First-principles data

Compound; Space group; System; Method; Remark; Result; observed
hexagonal AlInY; No. 189; -; PET-MAD-S 1.6 (machine-learned potential); -; lowest optical phonon at the zone centre (negative if imaginary) 91.03 cm⁻¹; -
ZrMn2Pd9; P4/mmm; +2.4% uniaxial strain along [100]; DFT-PBEsol; -; "lattice constant c 11.52 Å; density 10.80 g/cm³; mean distance to the nearest neighbour 2.714 Å; shortest distance from Pd to its first shell of neighbours 2.677 Å; longest distance from Pd to its first shell of neighbours 2.813 Å; mean transverse strain -0.883 %"; -
Ba2Au4Sn2SeS5Te2; P1; on the lattice of Ba2Ag4Sn2SeS5Te2; M06-SX; -; calculated band gap 1.01 eV; -
tetragonal Ag5NO4Se; No. 129; -; DFT-PBEsol; -; volume 14.2 Å³/atom; -
Cl; Cmce; at 6 GPa; HSE06+D3; -; "lattice constant a 5.691 Å; lattice constant b 3.842 Å; lattice constant c 7.771 Å; density 2.772 g/cm³; mean distance to the nearest neighbour 1.968 Å; shortest distance from Cl to its first shell of neighbours 1.968 Å"; "Cl (Cmce): a = 6.18, b = 4.417, c = 8.171 Å (55 K, diffraction, on the paper's own axes); Cl2 (solid, Cmce) at ambient pressure: density 2.038 g/cm³ (172.17 K, solid at melting point)"
monoclinic AuClI2K4; No. 10; -; DD-PBE0; -; calculated band gap 4.85 eV; -
orthorhombic C12H8O4S4; No. 20; +2.4% biaxial strain in (001), no Poisson relaxation; r²SCAN+D3(BJ); -; "energy relative to the unstrained cell 1.928 meV/atom; mean in-plane stress, positive in tension 0.991 GPa"; -
orthorhombic AuGa; No. 62; -; PET-MAD-S 1.6 (machine-learned potential); -; volume 17.8 Å³/atom; volume 17.14 Å³/atom (diffraction)
trigonal Ag2In3Ni6Pd; No. 156; -; PET-OMat-S (machine-learned potential); -; lowest optical phonon at the zone centre (negative if imaginary) 34.04 cm⁻¹; -
orthorhombic Ir2MgS6; No. 65; -; MACE-MPA-0 (machine-learned potential); -; volume 19.1 Å³/atom; -
rhombohedral CdMnSe2; No. 160; -; DFT-PBEsol; not the ground state; magnetic moment 1.25 μB/atom; -
monoclinic HgS2Zn; No. 11; keeping the CdHgS2 lattice; HLE16; -; hole mass (harmonic mean over directions) 0.734 m_e; -
Zr2TiS2Se4; P3m1; -; HSEsol; -; calculated smallest direct gap 0.787 eV; -
InC12; -; sheet, on the lattice of LiC12; DFT-PBEsol; -; density of states within about 0.2 eV of the Fermi level 0.158 states/eV per atom; -
tetragonal AgPt3Zn2; No. 123; -; DFT-HSE06; doubtful: it includes the strain energy of another functional's geometry; formation energy -0.50 eV/atom; -
tetragonal HfIrSb; No. 129; -; r²SCAN+SOC; doubtful; density of states within about 0.4 eV of the Fermi level 0.287 states/eV per atom; -
rhombohedral Au3KS2; No. 166; -; MACE-MPA-0 (machine-learned potential); -; lowest optical phonon at the zone centre (negative if imaginary) 47.29 cm⁻¹; -
Sr3Ta2TiO9; P-3m1; -; PBEsol+D3(BJ)-ATM; without LO-TO splitting; highest zone-center phonon 792 cm-1; -
tetragonal Al4CuNi5; No. 123; -; N12; -; formation energy -0.60 eV/atom; -
orthorhombic Al3Co2Cu3; No. 47; -; DFT-r2SCAN; -; magnetic moment 0.24 μB/atom; -
In2AlPAs2; Pm; -; Hartree-Fock; -; calculated band gap 6.92 eV; -
triclinic C6H12Cl2HgN4Te3; No. 2; -; rVV10; -; electron effective mass 1.22 m_e; -
tetragonal Li2RaSe4Ti; No. 121; -; MS0; -; electron effective mass 2.73 m_e; -
rhombohedral BaCoCu2; No. 166; -; DFT-PBEsol; -; formation energy 0.19 eV/atom; -